C9H10BrNO (Cc): theory against experiment

Volume
- calculated, r2SCAN+rVV10: 10.15 Å³/atom
- measured: 10.74 Å³/atom (173 K, diffraction)